According to HISS, the (001) Ti$_{3}$Nb$_{2}$C$_{4}$ surface (C2/m) (t$_{film}$ = 6.5 Å) has a computed band gap of 0.00 eV.
At the HSE level, the (110) surface of Sc3Ru2Cu (P4/mmm) (9.1 Å film) shows a computed band gap of 0.00 eV.
At the HISS level, Ti$_{5}$V$_{3}$N$_{2}$ (I4/mmm) shows a computed band gap of 0.00 eV.
At the HSE level, the (11-20) surface of Zr2TiNbN4 (P-6m2) (7.6 Å film) shows a computed band gap of 0.00 eV.
At the GGA-PBEsol level, the (001) IrSbTe surface (P2$_{1}$3) (t$_{film}$ = 12.8 Å) shows a computed band gap of 0.33 eV.
According to GGA-PBEsol, Nb6AlGa (Pm-3) has a computed band gap of 0.00 eV.
At the GGA-PBEsol level, the (010) GeSiC surface (Cm) (t$_{film}$ = 9.9 Å) shows a computed band gap of 0.00 eV.
At the GGA-PBEsol level, the (010) surface of GeSi2 (P21/m) (7.8 Å film, hydrogen-capped) shows a computed band gap of 1.12 eV.
At the HSE level, Ca$_{2}$Pd$_{6}$Ga (C2/m) shows a computed band gap of 0.00 eV.
At the evGW0@r²SCAN level, KCl$_{3}$ (P-1) shows a computed band gap of 5.76 eV.
According to GGA-PBEsol, the (11-20) Rh$_{3}$Co$_{4}$ surface (R3m) (t$_{film}$ = 6.5 Å) has a computed band gap of 0.00 eV.
According to rMS-RPBEl, the (11-20) surface of ZnSe (R3m) (8.0 Å film) has a computed band gap of 2.45 eV. Measurements on bulk ZnSe (cubic, F-43m) find a band gap of 2.67 eV (300 K).
At the r²SCAN level, FeCo3Si2 (C2/m) (remark: doubtful) shows a computed band gap of 0.00 eV.
According to GW (G0W0@r²SCAN), Sc$_{2}$V$_{2}$As$_{3}$PO$_{16}$ (Cm) has a computed band gap of 2.92 eV.
According to HSE, KAs$_{2}$ (C2/m) has a computed band gap of 1.07 eV.
At the HSE level, the (11-20) Ti$_{4}$AuC$_{2}$Sb surface (P-6m2) (t$_{film}$ = 6.2 Å) shows a computed band gap of 0.00 eV.
According to B3LYP, Zn$_{2}$PN$_{3}$ (Cmc2$_{1}$) has a computed band gap of 4.64 eV. As measured, Zn2PN3 (Cmc21) has a band gap of 3.7 eV (powder, diffuse reflectance).
According to rVV10, Al$_{2}$Se$_{2}$Te (Immm) has a computed band gap of 0.00 eV.
At the HSE level, a (101)-oriented slab of TaAl$_{6}$ (~8 Å slab cut parallel to {771} of the cubic parent structure, with In occupying the outermost Al sites) shows a computed band gap of 0.00 eV.
At the DFT-LDA level, the (010) surface of WSb2S (C2/m) (7.9 Å film) shows a computed band gap of 0.00 eV.
At the DFT-LDA level, the (11-20) rhombohedral ScCuO$_{2}$ surface (t$_{film}$ = 9.6 Å) shows a computed band gap of 2.41 eV. In the lab, bulk ScCuO2 (3-layer polytype, R-3m) shows an optical gap of 3.88 eV (powder, UV-vis absorption spectra).
According to HISS, CsHgBrI$_{2}$ (P2$_{1}$/m) has a computed band gap of 3.67 eV.
According to HSE, a (001)-oriented slab of CrRh$_{2}$ (thickness ~11 Å, W replacing the outermost Cr atoms) has a computed band gap of 0.00 eV.
According to DFT-LDA, the (11-20) Y$_{4}$CuZn$_{2}$Ga surface (R-3m) (t$_{film}$ = 7.4 Å) has a computed band gap of 0.00 eV.
At the HSE12s level, ZrTe$_{2}$ (P6$_{3}$mc) shows a computed band gap of 0.00 eV.
According to HSE06@PBE, a two-dimensional (2D) nanosheet of BiTeCl (P6$_{3}$mc) (3-layer) has a computed band gap of 0.91 eV. Measurements on bulk BiTeCl (polar hexagonal layered, P63mc) find a band gap of 0.7 eV (optical spectroscopy).
According to PBEsol+DMFT, La$_{3}$Mn$_{4}$Sn$_{4}$ (Immm) (remark: not the ground state) has a computed band gap of 0.00 eV.
At the N12 level, the (100) V$_{2}$WSi$_{2}$ surface (P4/mbm) (t$_{film}$ = 16.1 Å) shows a computed band gap of 0.00 eV.
At the vdW-DF-cx level, the (11-20) ordered Ta$_{0.5}$Nb$_{0.5}$N surface (P-6m2) (t$_{film}$ = 4.4 Å) shows a computed band gap of 0.00 eV.
At the r²SCAN level, the (11-20) Th$_{2}$N$_{2}$Se surface (P-3m1) (t$_{film}$ = 8.0 Å) shows a computed band gap of 1.92 eV.
At the r²SCAN level, the (001) NaReF$_{6}$ surface (Fm-3m) (t$_{film}$ = 8.4 Å) shows a computed band gap of 0.00 eV.
At the HSE level, a (110)-oriented slab of Hf$_{5}$In$_{3}$ (~11 Å slab cut parallel to {100} of the cubic parent structure, with Sn occupying the outermost In sites) shows a computed band gap of 0.00 eV.